DFT results

Ti2Rh8Zn3InGa2 in I4/mmm
functional: PET-OMat-S (machine-learned potential)
E_f: -0.66 eV/atom

orthorhombic BaSrHfS4 in Cmmm
functional: HSE
average volume per atom: 26.7 Å^3/atom

CoPd2PtS6 in R-3, on the lattice of CoPd2PtSe6
functional: HSE
calculated VBM–CBM gap: 0.00 eV

tetragonal Mg2Sc2Li in I4/mmm
functional: GGA-PBEsol
B0: 44 GPa

orthorhombic C2HgN2O2 in Cmce, at 1.5 GPa
functional: CAM-B3LYP
calculated minimum vertical band gap: 7.999 eV
measured: C2HgN2O2 (Cmce) at ambient pressure: optical gap 4.4 eV (optical measurement)

rhombohedral ordered MgZr0.5Ti0.5O3 in R3, -2.4% biaxial strain in the (11-20) plane
functional: GGA-PBEsol
remark: doubtful
average electron effective mass: 3.70 m_0

monoclinic benzene (C6H6)
functional: LDA
remark: doubtful
hole eff. mass (directional harmonic avg.): 2.139 m_0

Ba2La2O5 in P21/c, +0.75% biaxial strain in the (001) plane
functional: GW (G0W0@PBEsol)
calculated VBM–CBM gap: 5.50 eV

monoclinic TiAu6Sn in C2/m, +2.25% biaxial strain in the (001) plane
functional: GGA-PBEsol
average volume per atom: 17.7 Å^3/atom

rhombohedral Sr4AgAu2Bi in R-3m
functional: r²SCAN
average volume per atom: 31.2 Å^3/atom

CuAuSn in I4/mmm, +3.6% uniaxial strain along [100]
functional: HSE
average volume per atom: 18.5 Å^3/atom

tetragonal NaBiTi2O6 (sodium bismuth titanate) in P4mm
functional: GGA-PBEsol
remark: doubtful: it relaxed to a cell whose proportions differ from the given one's by over 8%
average volume per atom: 12.3 Å^3/atom

rhombohedral PtZnPb2O6 in R3, on the lattice of PtNiPb2O6
functional: GGA-PBEsol
mean density of states in a window of roughly ±0.2 eV centred on EF: 0.431 states/eV per atom

SrCaS2O8 in R-3, +1.6% uniaxial strain along [0001], other dimensions held
functional: r²SCAN
calculated minimum vertical band gap: 6.877 eV

orthorhombic MgCu2O3 in Pmmn
functional: r²SCAN
longest center-to-vertex distance in the O coordination polyhedron: 2.145 Å

PtIr2Si2 in P-3m1
functional: GGA-PBEsol
average volume per atom: 14.4 Å^3/atom

tetragonal Ca2Ir4InGe3 in P-4m2, -2.4% uniaxial strain along [001]
functional: HSE
mean density of states in a window of roughly ±0.2 eV centred on EF: 0.329 states/eV per atom
ΔE vs. the undeformed cell: 2.662 meV atom⁻¹
uniaxial stress σ (positive in tension): -2.329 GPa

tetragonal MgIrAgIn in P42/mmc
functional: r²SCAN
remark: doubtful
energy relative to the F-43m ordering: 12.84 meV atom⁻¹

trigonal PdAg2CuIn2 in P3m1, on the lattice of NiAg2CuIn2
functional: r²SCAN
mean density of states in a window of roughly ±0.2 eV centred on EF: 0.239 states/eV per atom

rhombohedral ordered Cd0.75Zn0.25S0.5Te0.5 in R3m
functional: Stillinger-Weber (force field)
lowest optical phonon frequency at Γ (imaginary shown as negative): 43.99 cm^-1

rhombohedral RbTaF6 (rubidium hexafluorotantalate) in R-3m
functional: PET-MAD-S 1.6 (machine-learned potential)
elastic modulus C11: 26.75 GPa
elastic modulus C12: 12.91 GPa
elastic modulus C13: 8.76 GPa
elastic modulus C33: 25.76 GPa
elastic modulus C44: 1.75 GPa

trigonal IrTeF in P3m1
functional: PET-MAD-S 1.6+D3(BJ) (machine-learned potential)
E_f: -0.66 eV/atom

NaLi2Rh3S6 in R-3
functional: SCAN0
calculated VBM–CBM gap: 3.17 eV

Mn3Ir13 in Amm2
functional: PET-OMat-S (machine-learned potential)
remark: not the ground state
B0: 231 GPa

tetragonal YRh2GaGe in P4/nmm, on the lattice of YRh2GaSi
functional: r²SCAN
mean density of states in a window of roughly ±0.2 eV centred on EF: 0.593 states/eV per atom
G_VRH: 39.39 GPa
Hill-averaged Young's modulus: 109.9 GPa
elastic modulus C11: 207.8 GPa
elastic modulus C12: 148.8 GPa
elastic modulus C13: 158.3 GPa

SrTiIrAl in F-43m
functional: LDA
average volume per atom: 17.2 Å^3/atom

RbAsS3 in Immm
functional: PET-MAD-S 1.6 (machine-learned potential)
average volume per atom: 29.3 Å^3/atom

KTlI2 in R-3m
functional: r²SCAN
average volume per atom: 44.4 Å^3/atom

trigonal Cs2LiRhF6 in P-3m1
functional: SevenNet-l3i5 (machine-learned potential)
elastic modulus C44: 0.75 GPa
VRH Poisson's ratio: 0.383
longitudinal acoustic velocity (polycrystalline average): 2.476 km s⁻¹
shear sound speed (polycrystalline): 1.077 km s⁻¹
θD from the mean sound velocity: 137.2 K

MgCd2Te3 in Cc, +1% uniaxial strain along [010], other dimensions held
functional: EV93
average electron effective mass: 0.15 m_0

triclinic ordered RbSbTe0.5Se1.5 in P1
functional: PBEsol+D3(BJ)
calculated minimum vertical band gap: 1.394 eV

tetragonal CrAl3 in I4/mmm
functional: LDA
remark: not the ground state
mean density of states in a window of roughly ±0.2 eV centred on EF: 0.609 states/eV per atom
spin polarization near EF: 28.95 %
largest single-site spin moment (m_max): 1.740 Bohr magnetons
MAE (positive for easy axis): 0.014 meV atom⁻¹
magnetocrystalline anisotropy energy density (positive for an easy axis): 0.157 MJ/m³
mL (most magnetic element): 0.003 Bohr magnetons